Simulation summary

- Tl3HgCl5 (space group Fm-3m): HSE theoretical energy band gap 3.64 eV
- NaBePO4 (space group Cm): HSE theoretical energy band gap 6.79 eV
- Mn2OI2 (space group I4/mmm): HSE theoretical energy band gap 2.97 eV
- Ba2NiTcO6 (space group P63mc): r²SCAN theoretical energy band gap 0.10 eV
- Cs2TlVF6 (space group Fm-3m): r2SCAN+U theoretical energy band gap 1.87 eV
- Ba2SrPb2O7 (space group Cmc21): DD-r2SCANH with spin-orbit coupling theoretical energy band gap 2.42 eV
- Cu2ZnI4 (space group I-4): HSE theoretical energy band gap 2.99 eV [observed: Cu2ZnI4 (I-42m): band gap = 3.1 eV (film, optical absorption)]
- YRhGe2 (space group Immm): r²SCAN theoretical energy band gap 0.00 eV